Calculated properties

Compound	Space group	Case	measured	Method	Result
Ba2TiRuO6	Fm-3m	-	-	PBEsol	lattice constant a 7.937 Å; density 6.903 g/cm³; mean distance to the nearest neighbour 2.143 Å
O6 Sc1 Sr2 Ta1	C2/c	(001)-plane biaxial strain: +0.5%	-	PBEsol	lattice constant a 8.018 Å; lattice constant b 8.135 Å; lattice constant c 7.967 Å; density 6.354 g/cm³; mean distance to the nearest neighbour 2.115 Å; shortest distance from Sc to its first shell of neighbours 2.077 Å
Au1 Li2 Sb1	F-43m	-	a = 6.442 Å (Li2EX series)	r²SCAN	lattice constant a 6.544 Å; density 7.882 g/cm³; mean distance to the nearest neighbour 2.834 Å; shortest distance from Au to its first shell of neighbours 2.834 Å; longest distance from Au to its first shell of neighbours 2.834 Å
Co2 Cu1 O4	Fd-3m	-	a = 8.054 Å (spinel)	PBE	lattice constant a 8.124 Å; density 6.080 g/cm³; mean distance to the nearest neighbour 1.925 Å; shortest distance from O to its first shell of neighbours 1.917 Å; longest distance from O to its first shell of neighbours 1.969 Å
Al1 Co1 Mn1 Nb1	F-43m	-	-	PBEsol	lattice constant a 5.880 Å; density 7.636 g/cm³; mean distance to the nearest neighbour 2.546 Å
Ru6Ir	P-3m1	at 6 GPa	-	PBEsol	lattice constant a 2.679 Å; lattice constant c 29.72 Å; density 14.36 g/cm³; mean distance to the nearest neighbour 2.614 Å; shortest distance from Ru to its first shell of neighbours 2.586 Å; longest distance from Ru to its first shell of neighbours 2.679 Å
VSnS4	P2/m	-0.8% uniaxial strain along [001]	-	PBE+D3(BJ)	lattice constant a 5.437 Å; lattice constant b 3.447 Å; lattice constant c 6.218 Å; density 4.245 g/cm³; mean distance to the nearest neighbour 2.405 Å; shortest distance from V to its first shell of neighbours 2.362 Å
B1 ZrC	-	-	a = 4.693 Å, density = 6.73 g/cm³ (cubic, 293 K)	r²SCAN	lattice constant a 4.713 Å; density 6.550 g/cm³; mean distance to the nearest neighbour 2.357 Å
In1 N3 Sc2	Immm	-	-	PBE	lattice constant a 3.250 Å; lattice constant b 4.583 Å; lattice constant c 9.675 Å; density 5.687 g/cm³; mean distance to the nearest neighbour 2.244 Å
H-LaBO3	P21/m	-	a = 6.348, b = 5.084, c = 4.186 Å (diffraction, on the paper's own axes), density = 5.12 g/cm³ (high-temperature monoclinic, X-ray density)	PBE	lattice constant a 4.189 Å; lattice constant b 5.129 Å; lattice constant c 6.429 Å; density 5.009 g/cm³; mean distance to the nearest neighbour 1.587 Å; β of the conventional cell 108.4 °
C1 N1 Nb2	Cmmm	-	-	PBEsol	lattice constant a 4.403 Å; lattice constant b 13.26 Å; lattice constant c 4.407 Å; density 8.201 g/cm³; mean distance to the nearest neighbour 2.176 Å; shortest distance from Nb to its first shell of neighbours 2.137 Å
Ta2TiCo9	P-3m1	+2.4% uniaxial strain along [0001]	-	PBE	lattice constant a 5.089 Å; lattice constant c 6.407 Å; density 10.87 g/cm³; mean distance to the nearest neighbour 2.537 Å; shortest distance from Ti to its first shell of neighbours 2.544 Å; longest distance from Ti to its first shell of neighbours 2.573 Å